Simulation summary

When BiSeI [Pnma] is calculated with HSE06, the calculated minimum direct energy gap is 2.14 eV. In the lab, BiSeI (Pnma) shows a smallest direct gap of 1.39 eV (film, room-temperature photoluminescence peak).
We ran HSE06 on LiNd2HO3 [No. 71] (remark: 4f levels left out) and found that its calculated minimum direct energy gap is 4.19 eV.
When Si3H3OBr7·2H2O [No. 1] is calculated with HSE06, the calculated minimum direct energy gap is 5.43 eV.
When LiNi2RhO6 [No. 12] is calculated with r2SCAN, the calculated minimum direct energy gap is 0.93 eV.
When KNaMgTe2 [P-1] is calculated with PBE, the calculated minimum direct energy gap is 2.26 eV.
When Rb3PtH5 [No. 127] is calculated with HSE06, the calculated minimum direct energy gap is 4.20 eV.
We ran HSEsol on K2Li3InTe4 [P42/nnm] and found that its calculated minimum direct energy gap is 2.28 eV, its calculated band gap including spin-orbit coupling is 2.06 eV, its theoretical density is 4.01 g/cc and its E_hull (compound itself excluded from the hull) is -4 meV atom⁻¹.
We ran HSE06 on Mg2ZrI6 [P3m1] and found that its calculated minimum direct energy gap is 1.20 eV.